DFT results

Formula; Symmetry; Case; Method; Remark; Result; experimental value
FeCo2NiPd4; Pm; -; EAM (force field); -; "polycrystalline shear modulus in the Voigt-Reuss-Hill approximation 54.28 GPa; aggregate Young's modulus Y (VRH) 147.9 GPa; maximum zone-centre phonon frequency ω_max of the modelled cell 261.8 1/cm; mixing enthalpy with respect to Pm FeCo2Ni5 and Pm FeCo2Pd5 26.18 meV atom⁻¹"; -
RuCoPd2Si8; P2/m; point defect V_Si^{0} (next to 2 Co, 1 Pd, 1 Ru and 6 Si), relative to the pure elements, supercell of 24 atoms; r2SCAN meta-GGA; doubtful: it includes the strain energy of another functional's geometry; E_f 1.86 eV; -
Mo4SSe3Te4; P3m1; point defect Br_Te (site 4 of 4), 1-in-12 replacement; r2SCAN meta-GGA; doubtful: it includes the strain energy of another functional's geometry; energy of substitution 0.60 eV; -
MgSiN2; R3m; -; r2SCAN meta-GGA; -; theoretical energy gap 2.02 eV; MgSiN2 (wurtzite-type superstructure, orthorhombic, Pna21): band gap = 5.6 eV (powder, X-ray absorption and emission spectroscopy)
TaNi3; Pmmn; (100) surface, 6.4 Å film; DFT-LDA; -; theoretical energy gap 0.00 eV; -
Co2Al; P-3m1; point defect V_Co^{0} (next to 8 Co), supercell size: 36 atoms; r2SCAN meta-GGA; -; "density of electronic states g(E) within roughly 0.4 eV on either side of the Fermi level 0.617 states/eV per atom; spin polarisation in the vicinity of the Fermi level -35.18 %; total spin moment ms of the cell 27.21 Bohr magnetons; highest spin moment of any atom 2.209 Bohr magnetons"; -
C14 YOs2; P63/mmc; (10-10) surface, 9.1 Å film; vdW-DF; -; density of electronic states g(E) within roughly 0.2 eV on either side of the Fermi level 1.275 states/eV per atom; -
Ni2Ag3; C2/m; -; PET-OMat-S (machine-learned potential); -; volume per atom 14.9 Å³/atom; -
2H-WSSe; P63mc; atomically thin sheet, 1 ML; DFT-LDA; -; theoretical minimum vertical band gap 1.708 eV; WSSe (alloy, P63/mmc): optical gap = 1.77 eV (1 layer, micro-photoluminescence peak)
Pb2SSe(11-20) surface; R-3m; film 4.3 angstroms in thickness; DFT (PBE); -; EA 3.14 eV; -
TaMoS2Se2; Cm; atomically thin sheet, 1 ML; MS2; doubtful; vacuum work function 5.82 eV; -
WGeSi; P4/nmm; Ni substituting for Si, 1 in 8; AM05; -; density of electronic states g(E) within roughly 0.4 eV on either side of the Fermi level 0.353 states/eV per atom; -
TiNbGe2Si2; C2; -; SevenNet-0 (machine-learned potential); -; minimum optical phonon frequency ω_min at the Γ point (imaginary modes negative) 94.47 1/cm; -
Ga2TeSe; P63mc; atomically thin sheet, layer count 2; PBE+D3(BJ); doubtful; ionization potential 4.82 eV; -
Ni5CuAl6(010) surface; Cmmm; film 12.2 angstroms in thickness; DFT (PBEsol); -; vacuum work function 4.76 eV; -
ScSbSeTe2; R3m; -; rVV10; -; "hole effective mass (harmonic mean over directions) 0.238 m_0; polycrystalline shear modulus in the Voigt-Reuss-Hill approximation 19.47 GPa; aggregate Young's modulus Y (VRH) 49.25 GPa; C11 70.97 GPa; C12 24.80 GPa"; -